{"formula": "Sn3Si", "sg": "P-4m2", "xc": "DFT-PBE", "ΔHf [eV per atom]": 0.11}
{"formula": "MoSeTe", "case": "sheet, +3% uniaxial strain along a shortest lattice vector, other dimensions held", "xc": "LAK", "calculated E_gap [eV]": 1.27}
{"formula": "Pb2FeTaO6", "sg": "No. 25", "case": "-1% biaxial strain parallel to (010)", "xc": "DFT-PBE", "remark": "not the ground state", "largest Pb–ligand distance in the first coordination shell [angstrom]": 2.861, "strain component in the direction normal to (010) [%]": 0.795}
{"formula": "ScGa2Al2N5", "sg": "C2/m", "xc": "PET-OMat-S (machine-learned potential)", "ΔHf [eV per atom]": -0.87}
{"formula": "ScGe2SbS5", "sg": "No. 156", "case": "-1% biaxial strain parallel to (0001)", "xc": "rev-vdW-DF2", "remark": "doubtful", "hole effective mass (harmonic mean over directions) [m₀]": 1.252}
{"formula": "PbF2", "sg": "No. 19", "case": "shear strain of +2.25% between the [100] and [010] directions", "xc": "DFT-PBEsol", "elastic strain energy [meV per atom]": 1.104, "τ [GPa]": 0.904}
{"formula": "TiSn3S7Se", "sg": "No. 156", "xc": "rev-vdW-DF2", "cell parameter a [angstrom]": 3.643, "cell length c [angstrom]": 23.58, "D_calc [g/cm3]": 4.333, "mean NN distance [angstrom]": 2.566, "minimum first-shell distance around Ti [angstrom]": 2.478, "largest Ti–ligand distance in the first coordination shell [angstrom]": 2.484}
{"formula": "rutile-type SiO2", "case": "ε_[110] = +1.2%, uniaxial", "xc": "DFT-PBE", "minimum optical phonon frequency ω_min at the Γ point (imaginary modes negative) [1/cm]": 224.8, "one-third of the trace of the high-frequency dielectric tensor": 3.476, "expt.": "unstrained SiO2 (amorphous): electronic permittivity 2.13 (293 K, square of refractive index)"}
{"formula": "Zr3GeO8", "sg": "R-3m", "xc": "SevenNet-0 (machine-learned potential)", "remark": "without LO-TO splitting", "highest phonon wavenumber at q = 0 (without LO–TO splitting) [1/cm]": 577}
{"formula": "Zr2NbCN2", "sg": "No. 8", "case": "Cm ordered phase, 44% dissimilar pairs", "xc": "DFT-PBEsol", "remark": "doubtful: the average over energy may be far from the value at the Fermi level itself, and can even change the other way", "D(E) averaged from about 0.4 eV below to about 0.4 eV above EF [states/eV per atom]": 0.468}
{"formula": "PbSrHf2O6", "sg": "No. 38", "xc": "DFT (LDA)", "remark": "doubtful", "hole effective mass (harmonic mean over directions) [m₀]": 1.413}
{"formula": "rhombohedral Sb", "sg": "R-3m", "xc": "DFT-PBE", "average volume per atom [Å³ per atom]": 31.8, "expt.": "volume 30.20 Å³/atom (diffraction)"}
{"formula": "Ag2CuGe", "sg": "No. 156", "case": "5 GPa", "xc": "DFT-r2SCAN", "remark": "doubtful: the k-mesh, or the interpolation on it, may be too coarse", "D(E) averaged from about 0.2 eV below to about 0.2 eV above EF [states/eV per atom]": 0.306, "Fermi velocity averaged over the Fermi surface [10⁵ m/s]": 9.430}
{"formula": "L10 NiCu", "xc": "MS2", "calculated E_gap [eV]": 0.00}
{"formula": "Ni3Fe", "sg": "R-3m", "case": "-1.5% biaxial strain in the (0001) plane", "xc": "EAM (force field)", "elastic strain energy [meV per atom]": 6.268, "mean in-plane stress σ∥ (positive = tensile) [GPa]": -6.497}
{"formula": "ScTaO4", "sg": "No. 115", "xc": "PBE0", "calculated direct band gap [eV]": 5.169}
{"formula": "MgCdPb2O4", "sg": "No. 107", "case": "+0.8% biaxial strain parallel to (001)", "xc": "rVV10", "elastic strain energy [meV per atom]": 1.017, "mean in-plane stress σ∥ (positive = tensile) [GPa]": 1.114}
{"formula": "L12 TaIr3", "case": "+1.5% biaxial strain parallel to (001)", "xc": "DFT-PBEsol", "average volume per atom [Å³ per atom]": 14.9, "expt.": "unstrained TaIr3 (Pm-3m): volume 14.67 Å³/atom (diffraction)"}
{"formula": "Nb3WC2", "sg": "No. 8", "xc": "DFT-PBEsol", "cell parameter a [angstrom]": 11.06, "b [angstrom]": 3.092, "cell length c [angstrom]": 5.361, "D_calc [g/cm3]": 10.07, "mean NN distance [angstrom]": 2.146, "conventional unit-cell parameter β [degrees]": 118.9}
{"formula": "ScTaSe2Te2", "case": "two-dimensional crystal", "xc": "PET-MAD-S 1.6 (machine-learned potential)", "ΔHf [eV per atom]": -1.00}
{"formula": "t-Se", "case": "ε_[11-20] = -0.75%, uniaxial", "xc": "GLLB-SC", "electron band mass [m₀]": 0.23}
{"formula": "tetragonal BaTiO3", "case": "+1.5% biaxial strain parallel to (100)", "xc": "rigid-ion Morse (force field)", "remark": "doubtful", "average volume per atom [Å³ per atom]": 13.0, "expt.": "unstrained BaTiO3 (P4mm): volume 12.86 Å³/atom (diffraction)"}
{"formula": "zinc blende BSb", "xc": "DFT-PBEsol", "average volume per atom [Å³ per atom]": 17.9}
{"formula": "forsterite (Mg2SiO4)", "sg": "No. 62", "case": "uniaxial [100] strain of -4.5%, laterally clamped", "xc": "DFT-PBEsol", "mean NN distance [angstrom]": 1.747, "minimum first-shell distance around Mg [angstrom]": 1.983, "largest Mg–ligand distance in the first coordination shell [angstrom]": 2.180}